(NH4)2MoS4 (Pnma): calculated and measured properties

### Volume
| source | value | notes |
|---|---|---|
| expt. | 13.54 Å³/atom | 173 K, diffraction |
| r²SCAN+rVV10 | 13.34 Å³/atom | calculated |